DFT results

HISS predicts that hexagonal strontium nickelate (P63/mmc) (+3% uniaxial deformation along [1-100]) (remark: doubtful) has a hole mass (harmonic mean over directions) of 1.899 m_e.
r2SCAN+D3(BJ) gives CH7N7O4 (Pc) (-1% biaxial strain parallel to (001)) (remark: doubtful) a hole mass (harmonic mean over directions) of 4.361 m_e.
MVS gives HfMnIrSn (F-43m) a hole mass (harmonic mean over directions) of 0.259 m_e.
TASK gives Hg3PI3 (Pm) a hole mass (harmonic mean over directions) of 0.265 m_e.
GGA-PBEsol predicts that ordered Ga0.5Al0.5P (P3m1) (-1% biaxial strain parallel to (0001)) has a hole mass (harmonic mean over directions) of 0.323 m_e, an energy relative to the unstrained cell of 2.675 meV/atom and a mean in-plane stress, positive in tension of -2.035 GPa.
r²SCAN predicts that Na2BaSrB2O6 (C2/m) (C2/m order with 60% unlike pairs) (remark: doubtful) has a hole mass (harmonic mean over directions) of 4.932 m_e.
r2SCAN+rVV10 gives C16H4F10N4 (P-1) (remark: doubtful) a hole mass (harmonic mean over directions) of 2.508 m_e.
r²SCAN predicts that strontium orthovanadate (Sr3V2O8) (C2) (-0.8% biaxial strain parallel to (001)) (remark: doubtful) has a hole mass (harmonic mean over directions) of 1.995 m_e.
HLE16 predicts that C16H11N3 (P-1) (remark: doubtful) has a hole mass (harmonic mean over directions) of 4.660 m_e.
LAK predicts that C7H8N4Te (P21) (-1% biaxial strain parallel to (010)) (remark: doubtful) has a hole mass (harmonic mean over directions) of 7.212 m_e.
LAK predicts that PbHg2MgTe4 (R3m) has a hole mass (harmonic mean over directions) of 0.187 m_e.
r²SCAN gives K2CaHfSe4 (P2/m) a hole mass (harmonic mean over directions) of 0.473 m_e.
Experimentally, HgSe (zinc blende, F-43m) at ambient pressure has a hole mass of 0.78 m_e (single value). DFT-LDA gives cinnabar-type HgSe (P3221) (at 0.5 GPa) a hole mass (harmonic mean over directions) of 0.721 m_e.
HSE predicts that LiAgB2S4 (I-4) (strained +1.12% in shear between [110] and [001]) (remark: doubtful) has a hole mass (harmonic mean over directions) of 1.022 m_e.
GGA-PBEsol predicts that CaGe2S3 (I4/mmm) has a hole mass (harmonic mean over directions) of 0.083 m_e.
r²SCAN gives Ca2ScNbO6 (P4/mmm) (remark: doubtful) a hole mass (harmonic mean over directions) of 1.383 m_e.
rVV10 gives CdTiN2 (P3m1) (constrained to the ZnTiN2 lattice) a hole mass (harmonic mean over directions) of 0.424 m_e.
MS2 predicts that Li5PSe (P4/mmm) (remark: doubtful) has a hole mass (harmonic mean over directions) of 0.486 m_e.
rMS-RPBEl gives carbon disulfide (CS2) (P42/mnm) (remark: doubtful) a hole mass (harmonic mean over directions) of 1.024 m_e.
PBEsol+D3(BJ) gives CH2ClI (Pna21) (at p = 4 GPa) a hole mass (harmonic mean over directions) of 1.325 m_e.
mTASK gives Pb5S2Se2Te (R3m) a hole mass (harmonic mean over directions) of 0.181 m_e.
r2SCAN-L predicts that GaAl4PAs4 (Imm2) has a hole mass (harmonic mean over directions) of 0.285 m_e.
r2SCAN+D3(BJ) predicts that C8H18N2O4 (C2/m) (remark: doubtful) has a hole mass (harmonic mean over directions) of 3.757 m_e.
LAK predicts that In2AlP2As (P3m1) (under biaxial strain of +1.6% in the (0001) plane, other dimensions fixed) has a hole mass (harmonic mean over directions) of 0.255 m_e.
GGA-PBEsol predicts that Ba2SrUO6 (Fm-3m) (remark: doubtful) has a hole mass (harmonic mean over directions) of 1.463 m_e.
r²SCAN predicts that indium disilicate (In2Si2O7) (Fd-3m) (at p = 15 GPa) has a hole mass (harmonic mean over directions) of 1.557 m_e.
r²SCAN predicts that Cs3TaSeTe3 (R3m) has a hole mass (harmonic mean over directions) of 1.192 m_e, an elastic constant C11 of 14.42 GPa, an elastic constant C12 of 8.53 GPa, an elastic constant C13 of 8.16 GPa and an elastic constant C33 of 21.11 GPa.
HSE gives monoclinic tungsten(VI) oxide (P21/c) (under biaxial strain of +1.5% in the (010) plane, other dimensions fixed) (remark: doubtful) a hole mass (harmonic mean over directions) of 1.543 m_e.
r²SCAN gives BaZnMnO4 (Fmm2) (remark: doubtful) a hole mass (harmonic mean over directions) of 1.485 m_e.
GGA-PBEsol gives Mg2C (Fm-3m) (-0.75% biaxial strain in the (001) plane) a hole mass (harmonic mean over directions) of 0.669 m_e, an energy relative to the unstrained cell of 1.393 meV/atom and a mean in-plane stress, positive in tension of -2.228 GPa.
mTASK predicts that LuAl2GaN4 (Cmmm) has a hole mass (harmonic mean over directions) of 0.567 m_e.
Experimentally, Hg2GeTe4 (I-4) has a hole mass of 0.21 m_e (polycrystal, 323 K, density-of-states mass from Seebeck and Hall data). GGA-PBEsol gives Hg2GeTe4 (I-4) (remark: doubtful: the gap is so narrow that the bands may be inverted) a hole mass (harmonic mean over directions) of 0.082 m_e.